At the HSE06 hybrid DFT level, BiIn₂Se (R-3m) shows a mean atomic volume of 27.7 A^3/atom. According to DFT (PBEsol), BiNiPd (P-62m) has a mean atomic volume of 17.2 A^3/atom. At the r2SCAN meta-GGA level, Fe4Al3GaGe4 (I4mm) shows a mean atomic volume of 14.1 A^3/atom. At the PET-OMAD-S (machine-learned potential) level, RuTi₂ (Cmcm) shows a mean atomic volume of 14.8 A^3/atom. According to MS-B86bl, In₂ZnLa₃ (P4/mmm) has a mean atomic volume of 29.2 A^3/atom. According to DFT (PBEsol), GaAlCuS₃Br (Cm) has a mean atomic volume of 21.1 A^3/atom. At the DFT (PBEsol) level, CoTi₂ (I4/mmm) (external pressure of 4 GPa) shows a mean atomic volume of 13.4 A^3/atom. Measurements on CoTi2 (Fd-3m) at ambient pressure find a volume of 12.70 Å³/atom (diffraction). According to HISS, Sn₂Zn₄CdMg₅ (I4/mmm) has a mean atomic volume of 19.9 A^3/atom. At the r2SCAN+SOC level, Au2CuSbS4 (I-42m) shows a mean atomic volume of 22.0 A^3/atom. At the HSEsol level, Ta4InC2P (P-6m2) shows a mean atomic volume of 14.2 A^3/atom. According to DFT (PBEsol), PdPtAgZn (I4/mmm) has a mean atomic volume of 14.7 A^3/atom. According to HSE06 hybrid DFT, Cr₄NbTa (F-43m) has a mean atomic volume of 13.5 A^3/atom.